First-principles data

1. rhombohedral Sb2Te3 (R-3m), I substituting for Te (3-fold site), 1 in 21: LDA computed highest occupied to lowest unoccupied eigenvalue gap 0.000 eV
2. In<sub>3</sub>AlP<sub>4</sub> (Cm, No. 8): PBEsol volume per atom 24.1 Å³/atom
3. SrI<sub>2</sub> (100) (Pnma, No. 62), 12.6 Å thick film: PBE electron affinity (EA) 2.43 eV
4. Mn (001) (Fm-3m, No. 225), 10.5 Å thick film: PBE (remark: doubtful) E<sub>vac</sub> − E<sub>F</sub> 4.68 eV [measured: Mn (I-43m): work function 3.76 eV (photoelectric)]
5. Ga<sub>5</sub>N<sub>2</sub>As<sub>3</sub> (C2, No. 5): PBEsol computed band gap E<sub>g</sub> 0.17 eV
6. Si<sub>2</sub>GeSn (R3m, No. 160): PBE0 computed largest energy gap near the Fermi level 1.033 eV, computed highest occupied to lowest unoccupied eigenvalue gap 1.033 eV
7. L10 PdAu, indium substitutional on palladium, site fraction 1/16: r2SCAN (remark: doubtful: it includes the strain energy of another functional's geometry) substitution energy -1.31 eV
8. HgZnS<sub>2</sub> (Cm, No. 8), selenium substitutional on sulfur (site 3 of 6), site fraction 1/18: r2SCAN lattice parameter a 14.83 angstrom, length of lattice vector b 3.979 angstrom, c-axis length 9.633 angstrom, average distance from the dopant site to its 4 nearest neighbors 2.533 angstrom, per-atom volume change ΔV/V<sub>0</sub> 0.814 %
9. MgZn<sub>2</sub>Te<sub>3</sub> (P3m1, No. 156): HSE06 computed band gap E<sub>g</sub> 2.10 eV
10. HfC (P6<sub>3</sub>mc, No. 186), nitrogen substitutional on carbon (4-fold site), site fraction 1/16: HSE06 (remark: doubtful) net spin magnetic moment per cell 0.500 μ_B, largest atomic spin magnetic moment 0.041 μ_B
11. Zn5S2Se2Te (Imm2), (010) surface, 4.0 Å film: PBEsol specific surface energy 0.34 J m-2
12. Ga<sub>4</sub>In<sub>4</sub>AsP<sub>3</sub>Sb<sub>4</sub> (P3m1, No. 156): PET-OMat-S+D3(BJ) (machine-learned potential) enthalpy of formation -0.14 eV per atom
13. rock-salt ZrC (001), 11.8 Å thick film: r2SCAN computed band gap E<sub>g</sub> 0.00 eV
14. Bi<sub>2</sub>Te<sub>3</sub> (R-3m, No. 166), freestanding sheet, 1-layer: PBE+D3(BJ) average nearest-neighbour interatomic distance 3.095 angstrom, out-of-plane distance between the outermost atoms 7.584 angstrom, lattice parameter a 4.350 angstrom
15. In<sub>3</sub>GaSe<sub>4</sub> (P3m1, No. 156), neutral indium vacancy defect (site 2 of 3), 32-atom supercell, referenced to the pure elements: MACE-MPA-0+D3(BJ) (machine-learned potential) formation enthalpy 2.19 eV
16. TiMoN (110) (I4<sub>1</sub>md, No. 109), 7.4 Å thick film: PBE density of states N(E) averaged over approximately E<sub>F</sub> ± 0.2 eV 0.836 states/eV per atom
17. TiHf<sub>2</sub>NbO<sub>8</sub> (Pmmm, No. 47), neutral oxygen vacancy defect (next to 2 Hf and 1 Nb), 36-atom supercell, referenced to the pure elements: SevenNet-0 (machine-learned potential) formation enthalpy 6.23 eV
18. Ir<sub>3</sub>Pt (0001) (P6<sub>3</sub>/mmc, No. 194), 6.7 Å thick film: r2SCAN (remark: doubtful: it includes the strain energy of another functional's geometry) specific surface energy 1.96 J m-2
19. Ge<sub>3</sub>Si<sub>3</sub>N<sub>8</sub> (R-3m, No. 166), neutral germanium vacancy defect (4-fold site), 28-atom supercell, referenced to the pure elements: PBE+D3(BJ) (remark: doubtful: it includes the strain energy of another functional's geometry) formation enthalpy 8.24 eV
20. WTe2 (Pmn21): r2SCAN+rVV10 density of states N(E) averaged over approximately E<sub>F</sub> ± 0.4 eV 0.245 states/eV per atom
21. beta-Ag2Te (P21/c), (010) surface, 6.8 Å film: r2SCAN+D4 ionisation energy 5.02 eV
22. W<sub>3</sub>MoS<sub>5</sub>Se<sub>3</sub> (Pm, No. 6), neutral sulfur on the selenium site (next to 3 W), 24-atom supercell, referenced to the pure elements: PBEsol (remark: doubtful: it includes the strain energy of another functional's geometry) formation enthalpy -0.63 eV
23. In<sub>2</sub>Al<sub>2</sub>As<sub>2</sub>SbP (Pm, No. 6): PET-MAD-S 1.6+D3(BJ) (machine-learned potential) polycrystalline longitudinal sound velocity 4.659 km s⁻¹, transverse elastic wave velocity in the polycrystal 2.552 km s⁻¹, Debye temperature from elastic constants 285.9 K
24. WMoSe<sub>4</sub> (C2/m, No. 12): GLLB-SC computed minimum direct energy gap 1.597 eV [measured: WMoSe4 (alloy, P63/mmc): smallest direct gap 1.6 eV (80 K, reflectance)]
25. Al<sub>3</sub>B<sub>2</sub>P<sub>2</sub>As<sub>3</sub> (11-20) (R3m, No. 160), 3.7 Å thick film: PBEsol electron affinity (EA) 3.90 eV
26. ZrSn<sub>3</sub>S<sub>8</sub> (P2/m, No. 10): PBE+D3(BJ) enthalpy of formation -0.80 eV per atom
27. AgPt (P4/mmm, No. 123): r2SCAN computed band gap E<sub>g</sub> 0.00 eV
28. GaAlNAs (11-20) (P3m1, No. 156), 3.6 Å thick film: PW91 (remark: doubtful: it includes the strain energy of another functional's geometry) specific surface energy 0.16 J m-2
29. Pb<sub>6</sub>S<sub>3</sub>SeTe<sub>2</sub> (P2/m, No. 10), antimony substitutional on lead (next to 4 S and 2 Te), site fraction 1/12: MACE-MPA-0 (machine-learned potential) substitution energy 0.95 eV
30. WTi<sub>3</sub>O<sub>8</sub> (Cmmm, No. 65), vanadium substitutional on titanium (site 1 of 2), site fraction 1/6: PBE (remark: doubtful) largest atomic spin magnetic moment 1.434 μ_B
31. Sc<sub>2</sub>TiSiO<sub>7</sub> (010) (Cm, No. 8), 13.0 Å thick film: PW91 electron affinity (EA) 2.25 eV
32. MgPb (100) (Pmma, No. 51), 8.0 Å thick film: PBEsol (remark: doubtful: the k-mesh, or the interpolation on it, may be too coarse) density of states N(E) averaged over approximately E<sub>F</sub> ± 0.2 eV 0.637 states/eV per atom